* Rb2TeO3 (P321, trigonal), in the Cs2TeO3 lattice: DFT-HSE06 calculated direct band gap 4.879 eV
* Ga4Se3S5 (P1), +2.4% biaxial strain in the (001) plane, other dimensions held: DFT (LDA) ΔE vs. the undeformed cell 6.549 meV atom⁻¹, average in-plane stress (tensile positive) 1.894 GPa
* Ta3Mo5 (P4/mmm): DFT-HSE06 cell volume per atom 16.3 Å³ per atom
* CdNbPt2 (P4/mmm): r2SCAN+rVV10 cell volume per atom 16.4 Å³ per atom
* Rb2PbCd2Se4 (C2/m), +3% uniaxial strain along [010]: DFT-r2SCAN (remark: without LO-TO splitting) highest-frequency Γ mode without LO–TO splitting 198 cm⁻¹
* BaHCl2 (P2/m, monoclinic): DFT-PBEsol cell volume per atom 23.9 Å³ per atom
* ordered ZnS0.5Se0.5 (I-42d, tetragonal), (110) biaxial strain, ε = -0.5%: DFT-PBEsol (remark: without LO-TO splitting) highest-frequency Γ mode without LO–TO splitting 318 cm⁻¹
* rutile-type RuO2, (110) biaxial strain, ε = +3%: HISS average DOS within approximately ±0.2 eV of the Fermi level 0.105 states/eV per atom
* 3C-Ag: optB86b-vdW average DOS within approximately ±0.4 eV of the Fermi level 0.266 states/eV per atom, direction-averaged ωp 9.155 eV, orientationally averaged ρλ figure of merit 8.453 10⁻¹⁶ Ω m² [measured: plasma energy 9.2 eV (Drude plasma energy)]
* ordered Zr0.5Ti0.25Hf0.25N (P3m1, trigonal): WC average DOS within approximately ±0.2 eV of the Fermi level 0.293 states/eV per atom
* Ti3Mn2Fe (P4/mmm), +3% biaxial strain in the (001) plane, other dimensions held: PBEsol+SOC net spin moment 0.22 μB/atom
* GaAuTe2 (P3m1, trigonal): DFT (LDA) (remark: doubtful: it includes the strain energy of another functional's geometry) ΔEf -0.01 eV per atom
* InCa3AsO3 (P63/mmc, hexagonal): DFT-PBEsol (remark: doubtful: the gap is so narrow that the bands may be crossed or inverted) calculated direct band gap 0.085 eV
* BiBa2Na2Sb (P-4m2, tetragonal): PET-MAD-S 1.6 (machine-learned potential) cell volume per atom 42.3 Å³ per atom
* NaPS3 (Immm, orthorhombic): DFT-HSE06 calculated direct band gap 2.594 eV
* Pb3AuBa (I4mm, tetragonal): DFT (LDA) average DOS within approximately ±0.2 eV of the Fermi level 0.355 states/eV per atom
* Rb2LiAgThO4 (Cm): SG4 B0 49 GPa
* CdPt4Ba (F-43m, cubic), (001) biaxial strain, ε = -1%: PET-MAD-S 1.6 (machine-learned potential) (remark: without LO-TO splitting) highest-frequency Γ mode without LO–TO splitting 201 cm⁻¹
* ordered Hg0.25Zn0.75Se0.75Te0.25 (R3m, rhombohedral): DFT-r2SCAN cell volume per atom 25.7 Å³ per atom
* CuCaO2 (P4/mmm, tetragonal), +1% strain applied along the [100] axis: DFT-HSE06 (remark: without LO-TO splitting) highest-frequency Γ mode without LO–TO splitting 613 cm⁻¹ [measured: CuCaO2 (infinite-layer, P4/mmm): highest zone-centre phonon 573 cm⁻¹ (film, 300 K, infrared reflectivity)]
* W2Zr3 (I4/mmm, tetragonal): DFT-HSE06 ΔEf 0.28 eV per atom
* B3AlN3As (Cm, monoclinic): MACE-MPA-0 (machine-learned potential) ΔEf -0.55 eV per atom
* zincite (ZnO), (10-10) biaxial strain, ε = -3%: DFT-r2SCAN ΔE vs. the undeformed cell 12.18 meV atom⁻¹, average in-plane stress (tensile positive) -5.397 GPa
* LiRu2B2 (P4/mbm): MACE-MPA-0 (machine-learned potential) B0 289 GPa
* Cr2WV (Fm-3m, cubic): HSEsol calculated band gap Eg 0.00 eV
* LaCdSi2 (P-3m1): DFT-PBEsol B0 74 GPa
* ScLaO3 (P63/mmc, hexagonal): DFT-r2SCAN cell volume per atom 15.1 Å³ per atom [measured: ScLaO3 (Pnma): volume 13.31 Å³/atom (diffraction)]
* CaS2 (I4/mcm, tetragonal): AFQMC cohesive energy (E_coh) 4.223 eV per atom
* GaZn6Y2 (P-3m1, trigonal): DFT-HSE06 calculated band gap Eg 0.00 eV
* MoRuSi4C6 (P3m1, trigonal): DFT-HSE06 lowest q = 0 optical phonon frequency ν_opt (minus sign if imaginary) 77.15 cm⁻¹
* beta-Mg2Si, -1.2% strain applied along the [001] axis: DFT (LDA) ΔE vs. the undeformed cell 1.118 meV atom⁻¹, σ (uniaxial, tension positive) -1.451 GPa
* ordered Ga0.75Al0.25P0.25Sb0.75 (Cm, monoclinic), under biaxial strain of +2% in the (010) plane, other dimensions fixed: DFT-r2SCAN calculated band gap Eg 0.23 eV